DFT results

According to r2SCAN, NaLiBi₂Te₄ (R3̄m) has a cell volume per atom of 31.5 Å^3/atom. At the r2SCAN+rVV10 level, ZnC₄O₄ (I4̄) shows a cell volume per atom of 11.0 Å^3/atom. As measured, Ca2AsI (R-3m) has a volume of 31.10 Å³/atom (diffraction). According to rev-vdW-DF2, Ca₂AsI (R3̄m) has a cell volume per atom of 30.3 Å^3/atom. At the PBEsol level, TiSnO₄ (P2/c) shows a cell volume per atom of 11.0 Å^3/atom.